Formula, Space group, Case, Theory, Remark, Result, lab value
GaAl3As4, I-42m, -, DFT-r2SCAN, -, lattice constant a 5.678 Å; lattice constant c 11.34 Å, -
Co2PtRh12, I4/m, -, HSE12s, -, net moment 1.43 μB per atom, -
NaScBi2O6, R3, -, RS-DDH, -, calculated widest gap near the Fermi level 2.147 eV; calculated gap between filled and empty levels 2.147 eV, -
FeCu2Pt2Pd4, Imm2, -, SevenNet-0 (machine-learned potential), -, shear modulus (Hill average) 37.83 GPa; Young's modulus (Hill average) 104.3 GPa; highest zone-centre vibration of the computed cell 194.2 cm⁻¹; energy of mixing from FePt4Pd4 and FeCu4Pd4 in the I4/mmm structure -30.20 meV/atom; Poisson's ratio (Hill average) 0.379; longitudinal speed of sound in a polycrystal 3.887 km/s, -
Ti2InN, P63/mmc, "Hf substituting for Ti, 1 in 16", MS-B86bl, doubtful: it includes the strain energy of another functional's geometry, substitution energy 0.21 eV, -
YPt2GaSi, P4/nmm, "(100) surface, 6.2 Å film", DFT-PBEsol, -, density of states within about 0.2 eV of the Fermi level 0.668 states/eV per atom, -
H2I3, Fdd2, "S-on-I substitution (site 1 of 2), substituted fraction x = 1/18", r²SCAN+D3(BJ), doubtful, density of states within about 0.4 eV of the Fermi level 0.395 states/eV per atom, -
Ag5Al3, -, "film, in (100) orientation,, thickness ≈ 9 Å, indexed as {103} in the underlying tetragonal cell, Cu substituted for the outermost Ag", DFT-r2SCAN, -, density of states within about 0.2 eV of the Fermi level 0.306 states/eV per atom, -
alpha-Fe, -, -, DFT (LDA), -, density of states within about 0.2 eV of the Fermi level 0.989 states/eV per atom; mean Fermi velocity 4.281 10⁵ m/s; spin polarisation near the Fermi level 35.66 %; largest spin moment on one atom 2.013 μB; magnetocrystalline anisotropy (positive for an easy axis) 0.000 meV/atom; magnetocrystalline anisotropy per volume (positive for an easy axis) 0.000 MJ/m³, "ordered moment = 2.2 μB (for Fe, neutron scattering), magnetic anisotropy constant = 0.048 MJ/m³ (α)"
In3Ga5Sb8, Pmm2, "Te substituting for Sb (site 2 of 6), 1 in 16", DFT-r2SCAN, -, lattice constant a 4.505 Å; lattice constant b 9.002 Å; lattice constant c 12.49 Å; mean distance from the doped site to its 4 nearest neighbours 2.844 Å; change in volume per atom 1.427 %, -
ScCo2BSi (100), I4mm, 3.6 Å thick film, GAM, doubtful: it includes the strain energy of another functional's geometry, surface energy 2.53 J/m², -
FrAu3Se2, P-3m1, -, DFT-r2SCAN, -, lattice constant a 6.481 Å; lattice constant c 5.333 Å, -